Simulation summary

## Ca₂P₂Se₆ in P2₁/c, no. 14
PBEsol ΔSCF, scaled to measurement results
Ce³⁺ 4f→5d_1 excitation energy: 2.92 eV
Ce³⁺ 5d–4f emission energy: 2.47 eV